First-principles data

compound & space group & case & experiment & theory & remark & result \\
\hline
IrTe2 & Pa-3 & - & bulk modulus = 126 GPa (powder) & r2SCAN+rVV10 & - & bulk modulus 126 GPa \\
chalcopyrite silver aluminum telluride & - & (110) face & - & r2SCAN meta-GGA & - & ionization energy 5.62 eV \\
Hf2 Lu3 N4 & C2/m & - & - & r2SCAN meta-GGA & - & bulk modulus 183 GPa \\
Ir1 Sn2 & Fm-3m & - & - & SCAN & - & density 11.31 g/cm³; states at Fermi level 0.39 per eV per atom \\
Be2SiC2 & P63cm & (11-20) surface & - & r2SCAN meta-GGA & - & surface energy 2.31 J/m2 \\
Ca2ZnAs2 & Cmc21 & - & - & r2SCAN+rVV10 & - & calculated band gap 1.20 eV \\
ZnCl2 & P-3m1 & - & - & HSE06+D3 & - & net moment 0.00 μB/atom \\
Mn1 Ni13 O14 & P-1 & - & - & r2SCAN+U & - & bulk modulus 208 GPa \\
Al1 Ge2 Mg1 Rb2 & Pccm & - & - & r2SCAN meta-GGA & - & shear modulus 14 GPa; Young's modulus 35 GPa \\
Pt14Te25 & P3 & - & - & optB86b-vdW & - & density 10.30 g/cm³; energy above competing phases 23 meV/atom; states at Fermi level 0.35 per eV per atom \\
Hf3 N4 Na1 & R-3m & - & - & r2SCAN meta-GGA & - & energy of formation -1.70 eV/atom \\
Al4 Ni5 Sn2 & P-3m1 & - & - & r2SCAN meta-GGA & - & density 6.99 g/cm³; cohesive energy 4.45 eV/atom; states at Fermi level 0.316 per eV per atom \\
B1 F8 Sb1 & Cmcm & - & - & rev-vdW-DF2 & - & volume 14.2 Å³/atom \\
S1 Sc3 Se3 & I4132 & - & - & r2SCAN meta-GGA & - & shear modulus 44 GPa; Young's modulus 107 GPa \\
Mg2 O4 Ru1 & P4122 & (001) face & - & r2SCAN meta-GGA & - & surface energy 1.39 J/m2 \\
Cs16 O29 W7 & P1 & - & - & r2SCAN meta-GGA & - & volume 25.2 Å³/atom \\
Al2 Co1 Cu1 & P4/mmm & interstitial hydrogen (H_{i}) & - & r2SCAN meta-GGA & - & change of the cell's net moment with one H atom added 0.08 μB \\
YbNiRhAs2 & P4/nmm & (112) surface & - & RPBE & - & adsorption energy of O by RPBE 0.63 eV; adsorption energy of CO by RPBE -1.33 eV; adsorption energy of O less that of CO by RPBE 1.96 eV \\
MoSi2-type Au2Al & I4/mmm & (110) face & - & DFT (PBEsol) & - & work function 4.83 eV \\
Al4SnO8 & P-1 & (10-1) surface, on: cation & - & r2SCAN meta-GGA & with the H2O split & adsorption energy of H2O on a metal or metalloid ion -1.70 eV \\
Ge4 Ir1 Ni3 & P21/m & - & - & r2SCAN meta-GGA & - & volume 13.9 Å³/atom \\
Ge9 O24 Sn7 & R3 & - & - & evGW0 from r2SCAN & - & least direct gap by evGW0 4.99 eV \\
Ag4 Au1 Ga3 O32 S8 & P-1 & - & - & r2SCAN meta-GGA & - & volume 12.8 Å³/atom \\
La4 Na1 Pd15 & R3m & - & - & r2SCAN meta-GGA & - & volume 18.9 Å³/atom \\
Al2 Ni8 Si1 & I4/mmm & (116) face, slab: large & - & RPBE & - & adsorption energy of C by RPBE 1.72 eV; adsorption energy of O by RPBE -0.12 eV; adsorption energy of C less that of O by RPBE 1.84 eV \\
O5 Pb1 Si1 Zr1 & C2/c & - & - & HSE06 hybrid DFT & - & calculated band gap 4.68 eV \\
Ac3 Cd1 Na1 O6 & R-3c & - & - & r2SCAN meta-GGA & - & volume 15.4 Å³/atom \\
tetragonal lutetium pyrogermanate & - & ion: Cu, by: interstitial, directions: 1 & - & HSE06 (on a learned potential's structures, which DFT didn't relax again where its forces were small, with any size correction from that potential's own relaxations, and in B3LYP's lattice) & - & migration barrier for interstitial Cu along the easiest path, by HSE06 1.38 eV \\
Cs1 Sb1 Se1 Te1 & R3m & - & - & r2SCAN+rVV10 & - & net moment 0.00 μB/atom \\
CsSi3BP4 & P21/m & - & - & vdW-DF-cx & - & density 3.14 g/cm³; energy above competing phases 99 meV/atom \\
In2GaAlTe4 & P3m1 & - & - & r2SCAN+rVV10 & - & volume 33.3 Å³/atom \\
N1 Na5 O3 Si1 & P21/m & - & - & G₀W₀@r2SCAN & - & calculated least direct gap by G0W0 with spin-orbit coupling 4.16 eV; calculated excess of the least direct gap over the band gap by G0W0 with spin-orbit coupling 0.18 eV \\